Task: estimate the rMS-RPBEl result for a neutral cerium vacancy defect in CCeCr2Si2 (space group P4/mmm) (vs. pure elements, 24 atoms/cell) (remark: doubtful: it includes the strain energy of another functional's geometry).
Answer: E_form 4.68 eV

Task: estimate the HISS result for Ni5Al (space group Cmmm).
Answer: average DOS within approximately ±0.4 eV of the Fermi level 0.247 states/eV per atom, spin polarization around the Fermi energy -14.02 % and maximum atom-resolved spin moment 0.895 μB

Q: What does rSCAN give for Bi substituting for Se in SrLaAsSe (space group R3m) (1 in 7) (remark: doubtful)?
A: The total spin magnetic moment of the cell is 1 μB.

Q: What does MEAM (force field) give for MnFe5Ni4 (space group P4/mmm)?
A: The elastic stiffness constant C44 is 77.46 GPa and the ν_VRH is 0.340.

Q: What does MACE-MPA-0+D3(BJ) (machine-learned potential) give for La2O6PbSn (space group R3)?
A: The formation energy from the elements is -2.63 eV per atom.

Task: estimate the r2SCAN result for the AsIrTe(100) surface (space group P2_1/c) (12.4 Å thin film).
Answer: computed minimum direct energy gap 0.765 eV

Q: What does r2SCAN give for CuNi3Y2 (space group P6_3/mmc)?
A: The unit-cell edge length a is 5.136 Å and the length of lattice vector c is 8.132 Å.

Q: What does vdW-DF-cx give for Ir4SiZn3 (space group I4/mmm)?
A: The average DOS within approximately ±0.4 eV of the Fermi level is 0.319 states/eV per atom.

Task: estimate the AM05 result for a neutral arsenic vacancy defect (site 5 of 5) in As5Ga6InSb2 (space group Imm2) (28-atom simulation cell).
Answer: computed energy gap between occupied and unoccupied states 0.000 eV

Q: What does r2SCAN+SOC give for ErIr2Si2 (space group I4/mmm)?
A: The maximum atom-resolved spin moment is 2.693 μB and the magnitude of the largest atomic orbital magnetic moment is 1.020 μB.
Experiment gives it an ordered moment of 8.76 μB (for Er, neutron diffraction and Mössbauer study).

Q: What does HSE06 give for the AlIrSc2(110) surface (space group P4/mmm) (9.3 Å thin film)?
A: The electron work function is 4.03 eV.

Q: What does PBEsol give for the CdZr(110) surface (space group P4/nmm) (4.3 Å thin film)?
A: The average DOS within approximately ±0.2 eV of the Fermi level is 1.060 states/eV per atom.

Task: estimate the HSE06 result for As substituting for Sn (site 1 of 2) in CsRbMgSn (space group Amm2) (1 in 8) (remark: doubtful: it includes the strain energy of another functional's geometry).
Answer: substitution energy -0.76 eV

Task: estimate the MVS result for sulfur substituting for nitrogen in AlNO8SiY4 (space group P2_1/c) (substituted fraction x = 1/4).
Answer: total spin magnetic moment of the cell 1.011 μB and maximum atom-resolved spin moment 0.105 μB

Task: estimate the r2SCAN+SOC result for the Ag2Pt(100) surface (space group P2/m) (20.8 Å thin film).
Answer: electron work function 4.76 eV

Task: estimate the SCAN+rVV10 result for the (11-20) surface of MgCN2 (space group P63/mmc) (6.5 Å film) (remark: doubtful: it includes the strain energy of another functional's geometry).
Answer: surface formation energy 0.91 J m-2

Task: estimate the r2SCAN result for the (0001) surface of Ti3Nb2Al2 (space group R-3m) (13.3 Å film).
Answer: average DOS within approximately ±0.2 eV of the Fermi level 1.094 states/eV per atom

Task: estimate the HSE06 result for the Mg2Pb2S5Sn(11-20) surface (space group R-3m) (5.9 Å thin film).
Answer: computed energy gap 0.77 eV

Q: What does MS0 give for the Au4Mg3Y2(10-10) surface (space group P-3m1) (8.2 Å thin film) (remark: doubtful: it includes the strain energy of another functional's geometry)?
A: The surface formation energy is 1.10 J m-2.

Q: What does HSE12s give for a neutral magnesium vacancy defect (site 1 of 3) in CrMg6O8V (space group P4/mmm) (32-atom simulation cell)?
A: The total spin magnetic moment of the cell is 0.222 μB and the maximum atom-resolved spin moment is 2.741 μB.

Task: estimate the rMS-RPBEl result for the Mo5Nb2Ta(100) surface (space group I4/mmm) (11.2 Å thin film) (remark: doubtful: it includes the strain energy of another functional's geometry).
Answer: surface formation energy 2.82 J m-2

Task: estimate the vdW-DF-cx result for Ge substituting for P in MgHgSn2P4 (space group I-4) (1 in 16) (remark: doubtful: it includes the strain energy of another functional's geometry).
Answer: substitution energy 1.06 eV

Task: estimate the HSE06 result for ordered Ga3.5Al0.5N3P (space group Pm).
Answer: computed width of the largest electronic gap close to EF 0.486 eV and computed energy gap between occupied and unoccupied states 0.486 eV

Q: What does r2SCAN give for the neutral hydrogen interstitial in Al2AuMg8 (space group Immm) (44-atom simulation cell)?
A: The maximum displacement of a host atom from its unrelaxed position is 1.431 Å.